DFT results

Task: estimate the DFT-PBEsol result for ScTeSe in P1, #1.
Answer: V/N 23.2 Å3/atom

Task: estimate the DFT (r2SCAN) result for Ag2Al2STeSe2 in C2, #5 ((001)-plane biaxial strain: +0.5%).
Answer: V/N 25.2 Å3/atom

Task: estimate the DFT (r2SCAN) result for ordered Na0.5K0.5H in R3m, #160.
Answer: direction-averaged hole mass mh (harmonic mean) 1.329 mₑ

Task: estimate the DFT (r2SCAN) result for HgGaSe in P-6m2, #187 (remark: without LO-TO splitting).
Answer: ω_max(Γ) 275 1/cm

Task: estimate the hybrid DFT (HSE06) result for Cs2LiInF6 in P-3m1, #164.
Answer: calculated direct band gap 7.732 eV

Task: estimate the r2SCAN+D3(BJ) result for Zr2HfN3 in Immm.
Answer: enthalpy of formation -2.01 eV/atom

Q: What does hybrid DFT (HSE06) give for K2TaBiO6 in Fm-3m, #225?
A: The wavenumber of the lowest-lying optical phonon at the Brillouin zone centre (negative if imaginary) is 112.7 1/cm.

Q: What does DFT-PBEsol give for LuAg2In in Fm-3m (on the lattice of ScAg2In)?
A: The average DOS within approximately ±0.2 eV of the Fermi level is 0.323 states/eV per atom, the Fermi-surface average of vF is 7.720 10⁵ m/s, the isotropically averaged Drude plasma energy is 5.272 eV and the product of resistivity and electron mean free path, averaged over directions is 14.13 10⁻¹⁶ Ω m².

Q: What does vdW-DF-cx give for Au2Ni3AgIn2 in C222?
A: The average DOS within approximately ±0.4 eV of the Fermi level is 0.717 states/eV per atom and the energy relative to the composition-weighted average of AuAg2In and AuNi2In in their I-4m2 forms is 54.92 meV per atom.

Q: What does DFT (r2SCAN) give for ordered Sc0.5In0.5N in R3m, #160 ((0001)-plane biaxial strain: -1.5%)?
A: The calculated band-gap energy is 1.64 eV.

Task: estimate the r2SCAN+D3(BJ) result for CsLiGeF6 in P312, #149 (using the RbLiGeF6 cell parameters).
Answer: calculated band-gap energy 7.10 eV

Task: estimate the DFT (LDA) result for In3Ga3SeS2Te3 in P1, #1.
Answer: calculated direct band gap 0.644 eV

Q: What does DFT (r2SCAN) give for CdZn2SeTe2 in P2, #3 (uniaxially strained by +2.4% along [010]) (remark: without LO-TO splitting)?
A: The ω_max(Γ) is 195 1/cm.

Q: What does r2SCAN+D3(BJ) give for ZrTiSnTe6 in P3m1, #156?
A: The average DOS within approximately ±0.2 eV of the Fermi level is 0.341 states/eV per atom.

Task: estimate the vdW-DF-C09 result for V2MoTe6 in C2/m, #12.
Answer: V/N 24.4 Å3/atom

Q: What does hybrid DFT (HSE06) give for Li2InGaO4 in I-4, #82 (under 6 GPa pressure)?
A: The calculated direct band gap is 4.045 eV.

Task: estimate the DFT (LDA) result for Zn5Cu3 in P4/mmm.
Answer: calculated band-gap energy 0.00 eV

Task: estimate the EAM (force field) result for Mo3Ag in Pm-3n, #223.
Answer: wavenumber of the lowest-lying optical phonon at the Brillouin zone centre (negative if imaginary) 128.0 1/cm

Q: What does r2SCAN+D3(BJ) give for PtCl3I in C2/m, #12?
A: The V/N is 25.1 Å3/atom.

Task: estimate the RPA@r2SCAN result for LiSiNO in R3m, #160.
Answer: enthalpy of formation -1.93 eV/atom

Task: estimate the vdW-DF2 result for LaAgGa2 in R-3m, #166.
Answer: average DOS within approximately ±0.2 eV of the Fermi level 0.547 states/eV per atom, Fermi-surface average of vF 4.647 10⁵ m/s, isotropically averaged Drude plasma energy 3.818 eV, ħω_p,ab 3.899 eV, Drude ħω_p (c-axis component) 3.652 eV and product of resistivity and electron mean free path, averaged over directions 17.70 10⁻¹⁶ Ω m²

Q: What does DFT-PBEsol give for Mg5ZnO6 in P31m, #157?
A: The orientation-averaged phonon thermal conductivity at room temperature is 32.34 W/m·K, the in-plane (⊥ c) lattice thermal conductivity at room temperature is 28.59 W/m·K, the κL,c(300 K) is 39.84 W/m·K and the direction-averaged lattice contribution to the thermal conductivity at room temperature with every element isotopically pure is 34.47 W/m·K.

Q: What does PBEsol+DMFT give for A15 V3Ge (under +1.2% shear between [001] and [110])?
A: The largest screened d-shell local moment in the paramagnetic phase is 0.312 Bohr magnetons, the maximum equal-time d-shell moment is 1.889 Bohr magnetons and the effective mass enhancement is 1.324.

Task: estimate the DD-RSH-CAM result for SrIn2Se4 in I422, #97.
Answer: calculated band-gap energy 2.99 eV

Q: What does hybrid DFT (HSE06) give for ordered W0.75Mo0.25S2 in P-6m2, #187?
A: The calculated direct band gap is 1.882 eV.
In the lab, W0.75Mo0.25S2 (alloy, P63/mmc) shows a band gap of 2.27 eV (1 layer, 300 K, scanning tunnelling spectroscopy).

Q: What does TASK give for BiGaO3 in Pmc21?
A: The electron effective mass m* is 0.48 mₑ.

Task: estimate the DFT (r2SCAN) result for MnRu4Ga3 in R-3m, #166 (remark: not the ground state).
Answer: net magnetic moment μ 0.28 μB/atom

Task: estimate the DFT (r2SCAN) result for CsRbThGeS4 in P2/m, #10.
Answer: electron effective mass m* 0.73 mₑ

Task: estimate the SevenNet-l3i5 (machine-learned potential) result for V4GaPb in P4/mmm.
Answer: C44 53.22 GPa, ν_VRH 0.367, polycrystalline longitudinal sound velocity 5.113 km s⁻¹, S-wave velocity of the polycrystalline material 2.345 km s⁻¹ and Debye temperature from elastic constants 315.6 K

Q: What does DFT-PBEsol give for BaPt2Zn3 in P6/mmm, #191 (remark: without LO-TO splitting)?
A: The ω_max(Γ) is 209 1/cm.

Q: What does DFT (r2SCAN) give for TaAgGe2 in P4/nmm, #129?
A: The average DOS within approximately ±0.2 eV of the Fermi level is 0.303 states/eV per atom.

Q: What does hybrid DFT (HSE06) give for Zr2NbC2 in C2/c, #15?
A: The average DOS within approximately ±0.2 eV of the Fermi level is 0.316 states/eV per atom.